Q: What does GGA-PBEsol give for ZrTiPd2 (space group P4/mmm)?
A: The density of electronic states g(E) within roughly 0.2 eV on either side of the Fermi level is 0.933 states/eV per atom and the average Fermi velocity is 3.725 10⁵ m/s.

Task: estimate the MACE-MPA-0 (machine-learned potential) result for the (110) surface of VB (vanadium monoboride) (space group I41/amd, #141) (4.2 Å film).
Answer: surface energy γ 3.4 J m-2

Q: What does WC give for Y3Se2S2 (space group C2/m, #12) (remark: doubtful: it includes the strain energy of another functional's geometry)?
A: The ΔEf is -2.1 eV atom⁻¹.

Q: What does r²SCAN+SOC give for Mo2BC (molybdenum boron carbide) (space group Cmcm, #63) (remark: doubtful: it includes the strain energy of another functional's geometry)?
A: The ΔEf is -0.3 eV atom⁻¹.

Q: What does SOGGA give for the Sr6Pt2Au (10-11) surface (space group P-31m, #162) (9.5 Å film)?
A: The work function φ is 2.6 eV.

Q: What does r²SCAN give for a (001) surface slab of TiCo (about 8 Å thick, with Ir for the outermost Co)?
A: The density of electronic states g(E) within roughly 0.2 eV on either side of the Fermi level is 0.580 states/eV per atom.

Q: What does r²SCAN give for a neutral Lu vacancy (site 1 of 2) in Lu2ScAlO6 (space group R3) (40-atom cell)?
A: The average outward movement of the atoms coordinating the defect site is 0.110 Å and the largest atomic shift in the host crystal is 0.689 Å.

Q: What does SevenNet-l3i5 (machine-learned potential) give for a Pb dopant on a Ga site in MnCu2Ga (space group P4/mmm, #123) (1 in 8)?
A: The substitutional energy is 1.6 eV.

Task: estimate the HSE result for a neutral N interstitial in ScPd5In2 (space group I4/mmm) (32-atom cell, from the pure elements) (remark: doubtful: it includes the strain energy of another functional's geometry).
Answer: E_form 1.4 eV

Q: What does PET-OMat-S (machine-learned potential) give for the HfIrSn (110) surface (space group F-43m, #216) (6.7 Å film)?
A: The surface energy γ is 1.4 J m-2.

Task: estimate the r²SCAN+SOC result for the Ti2Ru3Ga (10-10) surface (space group P-3m1, #164) (3.7 Å film) (remark: doubtful: it includes the strain energy of another functional's geometry).
Answer: surface energy γ 2.8 J m-2

Task: estimate the PBEsol0 result for In3Ga2Al2As7 (space group I-4m2, #119).
Answer: calculated largest eigenvalue gap in the neighborhood of the Fermi level 1.672 eV and calculated ε(lowest unoccupied) − ε(highest occupied) 1.672 eV

Task: estimate the GGA-PBEsol result for a Pt dopant on a Rh site in CrRh2Sn (space group P4/mmm, #123) (1 in 16).
Answer: cell length a 4.093 Å, lattice constant c 3.589 Å, average distance from the impurity site to the 12 nearest atoms 2.791 Å and ΔV/V (per-atom volumes) 0.421 %

Task: estimate the r²SCAN result for YbH2O2Cl (space group P21/m, #11).
Answer: cell length a 6.173 Å, b 3.552 Å and lattice constant c 6.619 Å
As measured, it has a = 6.173, b = 3.526, c = 6.541 Å (single crystal, 141 K, single-crystal X-ray diffraction, on the paper's own axes).

Q: What does r²SCAN give for a Te dopant on a Bi site in RbGaBiH (space group P3m1, #156) (11.1% Te) (remark: doubtful: the k-mesh, or the interpolation on it, may be too coarse)?
A: The average distance from the impurity site to the 3 nearest atoms is 2.845 Å.

Q: What does PBEsol+DMFT give for a Te dopant on a Si site in hexagonal chromium disilicide (1 in 18)?
A: The highest long-lived on-site d-electron moment in the paramagnetic (PM) phase is 0.344 Bohr magnetons and the largest instantaneous d-electron local moment is 1.879 Bohr magnetons.

Task: estimate the DFT-LDA result for the Mg2CdHgSe4 (11-20) surface (space group P3m1, #156) (6.4 Å film).
Answer: E_vac − E_CBM 4.3 eV

Q: What does HSE give for the Sr2TaO4 (100) surface (space group I4/mmm, #139) (4.0 Å film) (remark: doubtful: it includes the strain energy of another functional's geometry)?
A: The surface energy γ is 0.7 J m-2.

Q: What does rVV10 give for a sheet of VSn4Se10 (space group C2/m) (2 layers) (remark: doubtful: the cells may differ in a second way, such as a distortion that only some of them made, so their differences needn't come from the stated change)?
A: The magnetization M is 0.0 μ_B/atom.

Task: estimate the PBEsol+DMFT result for florenskyite (TiFeP).
Answer: highest long-lived on-site d-electron moment in the paramagnetic (PM) phase 0.215 Bohr magnetons, largest instantaneous d-electron local moment 1.684 Bohr magnetons and quasi-particle mass in units of the bare band mass 1.292

Q: What does rSCAN give for the VSn (001) surface (space group I4/mmm, #139) (7.4 Å film) (remark: doubtful)?
A: The density of electronic states g(E) within roughly 0.2 eV on either side of the Fermi level is 0.812 states/eV per atom.

Task: estimate the r²SCAN-L result for an Al dopant on a Zn site in Ti4ZnN3 (space group P63/mmc, #194) (25% Al).
Answer: density of electronic states g(E) within roughly 0.4 eV on either side of the Fermi level 0.432 states/eV per atom

Q: What does HSE12 give for the CaPt2AlSi (100) surface (space group P4/nmm, #129) (8.3 Å film)?
A: The calculated energy gap is 0.0 eV.

Q: What does r²SCAN give for a neutral N vacancy (next to 6 W) in W3Cr2N5 (space group P-6m2, #187) (40-atom cell)?
A: The average outward movement of the atoms coordinating the defect site is -0.041 Å and the largest atomic shift in the host crystal is 0.098 Å.